{"compound": "AlMn3Nb2", "space_group": "P6_3/mmc, hexagonal", "system": "(10-10) facet, 4.2 Å film", "method": "PBEsol+DMFT", "maximum PM-phase persistent d-shell moment [μB]": 3.234, "maximum instantaneous local moment of a d shell [μB]": 3.446}
{"compound": "Ba4PI5", "space_group": "P-1, triclinic", "system": "tellurium atom occupying an iodine lattice site (Te_{I}) (site 3 of 3), 1 in 15", "method": "revPBE0", "computed energy gap between occupied and unoccupied states [eV]": 1.887, "net μ_spin per cell [μB]": 1}
{"compound": "rutile (TiO2)", "system": "(110) facet, 6.5 Å film", "observed": "ionisation energy 8 eV ((110) face)", "method": "HSE06", "ionization potential [eV]": 8.5}
{"compound": "ReVMo2S8", "space_group": "Cm, monoclinic", "system": "nitrogen atom occupying a sulfur lattice site (N_{S}) (site 6 of 8), 1 in 16", "method": "HISS", "density of states N(E) averaged over approximately E_F ± 0.4 eV [states/eV per atom]": 0.198}
{"compound": "Hf4SnC2As", "space_group": "P-6m2", "system": "neutral Sn interstitial, 32-atom cell", "method": "PBEsol", "remark": "doubtful: the average over energy may be far from the value at the Fermi level itself, and can even change the other way", "density of states N(E) averaged over approximately E_F ± 0.4 eV [states/eV per atom]": 0.359}
{"compound": "AuInAs2", "space_group": "C2/m, monoclinic", "system": "(010) facet, 3.7 Å film", "method": "r²SCAN", "nearest-neighbor distance averaged over all atoms [Å]": 2.590, "film thickness measured between the outermost atomic centers [Å]": 2.747, "minimum interatomic distance [Å]": 2.499}
{"compound": "ordered GeS0.4Se0.4Te0.2", "space_group": "R3m, rhombohedral", "system": "(11-20) facet, 7.8 Å film", "method": "PBEsol", "ionization potential [eV]": 4.8}
{"compound": "TiCoAl", "space_group": "P63/mmc", "system": "(10-10) surface, 10.8 Å film", "method": "PBEsol", "density of states N(E) averaged over approximately E_F ± 0.2 eV [states/eV per atom]": 0.537}